Computed values

formula, symmetry, theory, remark, result, expt.
YCo5, P6/mmm, r2SCAN, -, largest atomic moment 1.86 μB; magnetisation 1.12 T; size of the spin polarisation at Fermi level 79 %; lead of parallel spins over the best other order 72.1 meV per magnetic atom, "ordered moment = 1.74 μB (CaCu5 type, for Co, neutron diffraction), saturation magnetisation = 1.06 T (CaCu5 type, 298 K)"
As2Co5O12, #2, r2SCAN+U, -, largest atomic moment 2.54 μB; magnetisation 0.00 T; lead of parallel spins over the best other order -18 meV per magnetic atom, -
MnNa2SnTe4, #5, r2SCAN+rVV10, -, largest atomic moment 4.35 μB; magnetisation 0.00 T; lead of parallel spins over the best other order -8 meV per magnetic atom, -
CuF6NiRb, #216, r2SCAN, -, largest atomic moment 1.44 μB; magnetisation 0.00 T, -
As2Li3Mn3Si, #189, r2SCAN, -, largest atomic moment 4.12 μB; magnetisation 0.00 T; size of the spin polarisation at Fermi level 0.0 %; lead of parallel spins over the best other order -137 meV per magnetic atom, -
AgCs2F5, #123, r2SCAN, -, largest atomic moment 0.79 μB; magnetisation 0.00 T; lead of parallel spins over the best other order -54 meV per magnetic atom, -
Mn4Na3P4, #99, r2SCAN, -, largest atomic moment 3.55 μB; magnetisation 0.00 T; size of the spin polarisation at Fermi level 0.0 %; lead of parallel spins over the best other order -421 meV per magnetic atom, -
Ti5Be2B4, Immm, r2SCAN, -, largest atomic moment 0.60 μB; magnetisation 0.00 T; size of the spin polarisation at Fermi level 0.0 %; lead of parallel spins over the best other order -8 meV per magnetic atom, -
NaO6PrTc2, #31, r2SCAN, 4f moments left out, largest atomic moment 1.50 μB; magnetisation 0.00 T; lead of parallel spins over the best other order -272 meV per magnetic atom, -
AsFe7, #12, r2SCAN, -, largest atomic moment 2.80 μB; magnetisation 2.23 T; size of the spin polarisation at Fermi level 17 %; lead of parallel spins over the best other order 72 meV per magnetic atom, -
GdSc2, #191, PBE, -, largest atomic moment 7.17 μB; magnetisation 0.00 T; size of the spin polarisation at Fermi level 0.0 %; lead of parallel spins over the best other order -49 meV per magnetic atom, -
KMn2OSb, #107, r2SCAN+rVV10, -, largest atomic moment 3.58 μB; magnetisation 0.00 T; size of the spin polarisation at Fermi level 0.0 %; lead of parallel spins over the best other order -343.1 meV per magnetic atom, -
AgNiF3, Cmmm, r2SCAN+U, -, largest atomic moment 1.74 μB; magnetisation 0.00 T; lead of parallel spins over the best other order -13 meV per magnetic atom, -
MnO, #225, r2SCAN+U, -, largest atomic moment 4.28 μB; magnetisation 0.53 T; lead of parallel spins over the best other order -52.4 meV per magnetic atom, "MnO (rock-salt, Fm-3m): ordered moment = 4.7 μB (for Mn)"
O6PbPd3, #65, r2SCAN, the magnetic order is undecided, largest atomic moment 0.08 μB; magnetisation 0.05 T; size of the spin polarisation at Fermi level 14 %; lead of parallel spins over the best other order 1 meV per magnetic atom, -
B2NiO6Sn, #148, r2SCAN, the magnetic order is undecided, largest atomic moment 1.70 μB; magnetisation 0.00 T; lead of parallel spins over the best other order 0.0 meV per magnetic atom, -
CrNaO4Ti, #11, r2SCAN, -, largest atomic moment 2.36 μB; magnetisation 0.00 T; lead of parallel spins over the best other order -14.4 meV per magnetic atom, -
Cs12Cr5O16F7, R3, r2SCAN+U, the magnetic order is undecided, largest atomic moment 2.39 μB; magnetisation 0.04 T; lead of parallel spins over the best other order 0.0 meV per magnetic atom, -
NaMn3Nb4O12, Im-3, PBE+U, the magnetic order is undecided, largest atomic moment 4.21 μB; magnetisation 0.70 T; size of the spin polarisation at Fermi level 13 %; lead of parallel spins over the best other order 5 meV per magnetic atom, -
Co2O4Ti, #65, r2SCAN+U+rVV10, -, largest atomic moment 2.59 μB; magnetisation 0.00 T; lead of parallel spins over the best other order -81 meV per magnetic atom, "Co2O4Ti (alloy, Fd-3m): ordered moment = 2.11 μB (for Co, 1.6 K, neutron powder diffraction)"
In2TiV, #123, r2SCAN, -, largest atomic moment 2.15 μB; magnetisation 0.00 T; size of the spin polarisation at Fermi level 0.0 %, -
Al4CeGe2Ni2, #164, r2SCAN, the magnetic order is undecided, largest atomic moment 0.99 μB; magnetisation 0.00 T; size of the spin polarisation at Fermi level 0.0 %; lead of parallel spins over the best other order -1 meV per magnetic atom, -
CMn2O6Se, #7, r2SCAN+U, -, largest atomic moment 4.29 μB; magnetisation 0.00 T; lead of parallel spins over the best other order -13 meV per magnetic atom, -
LaCeSc2O6, Pmc21, r2SCAN+U, -, largest atomic moment 0.93 μB; magnetisation 0.00 T; lead of parallel spins over the best other order -1 meV per magnetic atom, -